First-principles data

Experimentally, CsF (Fm-3m) has a static permittivity of 8.08 (NaCl structure, 300 K, 500 Hz to 20 MHz).
Q: What does r2SCANh give for B1 CsF?
A: The static dielectric constant κ is 8.2.

Q: What does revPBE give for alpha-LiZnPO4?
A: The static dielectric constant κ is 6.2.

As measured, Sr2Nb2O7 (Cmc21) has a static permittivity of 42 (at 100 kHz).
Q: What does GGA-PBEsol give for Sr2Nb2O7 [Cmc21]?
A: The static dielectric constant κ is 55.0.

When Sr5Nb4O15 (P-3c1) is measured, the static permittivity is 40 (polycrystal, 93% dense, microwave resonator).
Q: What does r2SCANh give for Sr5Nb4O15 [P-3c1]?
A: The static dielectric constant κ is 62.4.

Experiment gives NdScO3 (Pnma) a static permittivity of 27 (polycrystal, 298 K).
Task: estimate the r2SCAN0 result for orthorhombic perovskite NdScO3.
Answer: static dielectric constant κ 21.4

Measurements on CuFe2O4 (phase not stated) find a static permittivity of 9.29 (298 K, at 6.6 cm wavelength, quenched from 1000 °C).
Task: estimate the PBE0 result for inverse spinel CuFe2O4 [Imma].
Answer: static dielectric constant κ 15.5

As measured, ZnSe (F-43m) has a static permittivity of 9.2 (zincblende).
Q: What does GGA-PBEsol give for zinc-blende ZnSe [F-43m]?
A: The static dielectric constant κ is 10.3.

In experiments on KNO3 (Pnma), the static permittivity is 5 (298 K, at 60 MHz).
Task: estimate the r²SCAN result for alpha-KNO3.
Answer: static dielectric constant κ 4.2

In experiments on NaClO3 (P213), the static permittivity is 5.76 (single crystal, constant stress).
Task: estimate the RPBE result for NaClO3 [P213].
Answer: static dielectric constant κ 6.6

Experiment gives Ca2Mg5Si8O22(OH)2 (C2/m) a static permittivity of 8 (tremolite, 298 K).
Task: estimate the r²SCAN result for tremolite (Ca2Mg5Si8O22(OH)2).
Answer: static dielectric constant κ 6.5

When BaNd2ZnO5 (I4/mcm) is measured, the static permittivity is 22.6 (ceramic, at 8.9 GHz).
Task: estimate the HSE06+D3 result for BaNd2ZnO5 [I4/mcm].
Answer: static dielectric constant κ 22.1

Measurements on BaO (Fm-3m) find a static permittivity of 34 (298 K).
Task: estimate the PBE+D3 result for rock-salt BaO.
Answer: static dielectric constant κ 84.4